We ran Boltzmann equation in r2SCAN+rVV10 on monoclinic CoSb2 in P21/c (temperature: 300) (remark: without scattering by electrons; metallic, and in good metals electrons carry most of the heat; the lattice part leaves out scattering by electrons, so may be too high) and found that its average lattice thermal conductivity at room temperature (r2SCAN+rVV10) is 15.12 W/(m·K), its lattice contribution to the thermal conductivity along the least conducting axis at room temperature, calculated by solving the BTE with the r²SCAN functional is 11.01 W/(m·K) and its max/min LTC anisotropy at room temperature (DFT-r2SCAN + BTE) is 1.62.
We ran r2SCAN meta-GGA on ε-NiIn in P6/mmm and found that its r.m.s. velocity on the Fermi surface is 6.50 10⁵ m/s, its ħω_p,a is 2.96 eV, its unscreened plasma frequency along b is 2.96 eV and its plasma frequency for light polarized along c is 7.88 eV.
We ran r2SCAN+rVV10 on the (0001) surface of Sr5Nb4O15 in P-3c1 and found that its surface energy γ is 0.97 J/m².
When monoclinic Cu2CdGeTe2S2 in C2 is calculated with r2SCAN+rVV10, the shear modulus G is 25 GPa and the E-modulus is 67 GPa.
We ran r2SCAN meta-GGA on monoclinic W2As3 in C2/m and found that its shear modulus G is 85 GPa and its E-modulus is 214 GPa.
When orthorhombic Y4PtGa3 in Imm2 is calculated with isotropic Eliashberg theory in r2SCAN, the superconducting T_c within the isotropic approximation to Eliashberg theory is 0.1 K.
When the (100) surface of La2S3 in Pnma is calculated with r2SCAN meta-GGA, the ionisation energy is 6.12 eV.
We ran r2SCAN+DMFT at 600 K with a fixed double counting, paramagnetic, with an assumed rate for phonons on orthorhombic Fe6BC in Pmc21 and found that its dc resistivity ρ at T = 600 K (DMFT) is 88 μΩ cm.
We ran the bands' velocities (r2SCAN, with PBEsol's spin-orbit correction) on tetragonal SrTa7O9 in P4/mmm and found that its plasma energy ħω_p (r2SCAN) is 2.78 eV.
We ran HSE06 hybrid DFT on rock-salt PbSe in Fm-3m and found that its computed bandgap is 0.78 eV. In experiments on it, the band gap is 0.27 eV (approximate).
When orthorhombic ordered Sr0.25Ca0.75O in Cmmm (carriers: electrons) is calculated with full matrix elements in PBEsol, on HSE06's bands, the electron mobility μ_e (full matrix elements) is 58 cm²/(V s).
We ran Boltzmann equation in the hybrid HSE06 on triclinic Cu3Ta2O8 in P-1 (remark: without scattering by spins) and found that its anisotropy factor κ_lat(max)/κ_lat(min) at room temperature from the BTE with the HSE06 hybrid functional is 2.53, its min. principal κ_L (300 K, BTE, HSE06) is 3.60 W/(m·K) and its average lattice thermal conductivity at room temperature (HSE06) is 6.9 W/(m·K).
We ran GGA-PBEsol on pseudobrookite CoTi2O5 and found that its E_f is -2.50 eV atom⁻¹.
When stannite-type Cu2ZnSiTe4 (temperature: 300, grain: 20, mass of: Te, mass: 31.0) is calculated with Boltzmann equation in r2SCAN, with Te's mass set to 31, the wave-like tunneling fraction of the lattice thermal conductivity at room temperature from the Boltzmann transport equation in r2SCAN with the mass of one element altered is 1.12 %, the Γ_4ph/Γ_total of heat-carrying phonons at room temperature (r2SCAN, BTE, mass of one element changed) is 17.8 %, the phonon mean free path at 50% cumulative lattice thermal conductivity at room temperature (BTE, r2SCAN, one element's mass changed) is 233.9 nm, the r2SCAN phonon thermal conductivity in the a direction at room temperature from Boltzmann transport theory with one element's mass artificially altered is 10.78 W/(m·K), the r2SCAN lattice thermal conductivity κ_lat in the b direction at room temperature from the Boltzmann transport equation with one element's mass altered is 10.78 W/(m·K) and the c-axis lattice thermal conductivity at room temperature from the Boltzmann transport equation in r2SCAN with the atomic mass of one element altered is 8.81 W/(m·K).
When Cs3AlO3 in P21/c is calculated with r2SCAN0, the volume per atom is 23.3 Å^3/atom.
We ran the Boltzmann equation for a metal (r2SCAN, scaled by Ziman's formula, with PBEsol's spin-orbit correction) on MnP-type PtGe in Pnma and found that its phonon contribution to the resistivity at 77 K from Ziman's formula with the r2SCAN functional and any spin-orbit coupling (SOC) correction is 5.61 μΩ cm.
When tetragonal Ca2Co4Ge3P in P4mm is calculated with r2SCAN+rVV10 (remark: the magnetic order is undecided), the magnetic moment per atom is 0.09 Bohr magnetons per atom.
When Na4Ni5O10 in P-1 is calculated with r2SCAN+U (remark: without scattering by spins), the κ_L along a at room temperature (BTE, r2SCAN+U) is 9.74 W/(m·K), the r2SCAN+U phonon thermal conductivity in the b direction at room temperature from the Boltzmann transport equation is 6.13 W/(m·K), the c-axis lattice thermal conductivity at room temperature from the Boltzmann transport equation with r2SCAN+U is 7.20 W/(m·K), the phonon thermal conductivity κ_ph in the direction where it is highest, from the Boltzmann equation with r2SCAN+U at room temperature is 10.77 W/(m·K) and the average κ_L at room temperature without isotope scattering (r2SCAN+U, phonon BTE) is 8.45 W/(m·K).
We ran r2SCAN meta-GGA on orthorhombic Sc5PS4 in Immm and found that its electrical resistivity of a square nanowire 8 nm wide at room temperature (r2SCAN, with any SOC correction) is 33.6 μΩ cm, its Drude relaxation time at room temperature (r2SCAN, with any spin-orbit correction) is 5.7 fs, its phonon contribution to the resistivity at 77 K from Ziman's formula with the r2SCAN functional and any spin-orbit coupling (SOC) correction is 3.55 μΩ cm, its r²SCAN intraband plasma frequency with spin-orbit coupling correction, if any is 5.75 eV, its phonon-limited TCR at room temperature (r2SCAN, including any SOC correction) is 0.371 % per K and its ratio of the largest to the smallest principal resistivity is 1.05.
We ran r2SCAN+D4 on monoclinic SiTeS in P21/c and found that its mass per unit volume is 3.52 g cm⁻³ and its ΔE vs. competing phases is 26 meV atom⁻¹.
When the (001) surface of calcium-ferrite-type CaGa2O4 in Pnma is calculated with r2SCAN meta-GGA, the surface energy γ is 1.31 J/m².
We ran r2SCAN+rVV10 on trigonal KNaSO4 in P3m1 and found that its volume per atom is 13.5 Å^3/atom. In experiments on it, the volume is 13.96 Å³/atom (diffraction).
We ran r2SCAN with independent particles and HSE06's gap, where absorption reaches 1 per μm on rhombohedral Ag3BO3 in R-3c (gap: HSE06, wavelength: 589, thickness: 500) (remark: by direct transitions alone, 0.86 eV above the indirect gap) and found that its absorption onset (α = 1 μm⁻¹) is 3.09 eV.
We ran Meep, on r2SCAN+rVV10 on monoclinic Hf2Sb3Te in Cm and found that its polarization contrast ratio of the wire grid at a wavelength of 248 nm is 32.9 dB and its transmittance of the wire-grid polarizer at 248 nm is 48 %.
When rhombohedral CaMg3Bi3 in R3c is calculated with r2SCAN meta-GGA, the E_f is -0.41 eV atom⁻¹.
When Nd4Cu2O7 in C2/m is calculated with r2SCAN+U+rVV10, the shear modulus G is 53 GPa and the E-modulus is 139 GPa.
When monoclinic Ca3Ga2P4 in C2/c is calculated with r2SCAN+rVV10, the magnetic moment per atom is 0.00 Bohr magnetons per atom.
When YCuSi2 in Cmcm is calculated with r2SCAN meta-GGA, the ΔE vs. competing phases is 53 meV atom⁻¹, the E_coh is 4.95 eV atom⁻¹ and the D(E_F) is 0.17 per eV per atom.
When tetragonal SrAcCrO4 in I4mm is calculated with r2SCAN, quasi-harmonic to first order, the mean linear thermal expansion coefficient at room temperature from r2SCAN is 9.8 ×10⁻⁶ K⁻¹, the linear thermal expansivity α averaged from 300 K to 1000 K using the r2SCAN meta-GGA is 11.0 ×10⁻⁶ K⁻¹, the average Grüneisen parameter at room temperature (r2SCAN) is 1.75 and the thermal pressure coefficient αK_T at room temperature calculated with r²SCAN is 4.30 MPa/K.
When monoclinic CaAl2(PO4)2F2 in C2 is calculated with r2SCAN+U, the κ_L along a at room temperature (BTE, r2SCAN+U) is 5.86 W/(m·K), the r2SCAN+U phonon thermal conductivity in the b direction at room temperature from the Boltzmann transport equation is 5.48 W/(m·K), the c-axis lattice thermal conductivity at room temperature from the Boltzmann transport equation with r2SCAN+U is 5.92 W/(m·K), the phonon thermal conductivity κ_ph in the direction where it is highest, from the Boltzmann equation with r2SCAN+U at room temperature is 6.68 W/(m·K), the thermal-conductivity-weighted median phonon mean free path Λ_50 at room temperature (Boltzmann transport, r2SCAN with Hubbard U) is 17.5 nm and the average κ_L at room temperature without isotope scattering (r2SCAN+U, phonon BTE) is 5.92 W/(m·K).
We ran phonons alone in PBEsol, at 300 K on hexagonal LaRh6Si4 in P-6m2 and found that its electronic mean free path ℓ at room temperature is 10.3 nm.
When LaPO4 in P21/c is calculated with r2SCAN meta-GGA, the volume per atom is 12.8 Å^3/atom. Experimentally, it has a volume of 12.79 Å³/atom (diffraction).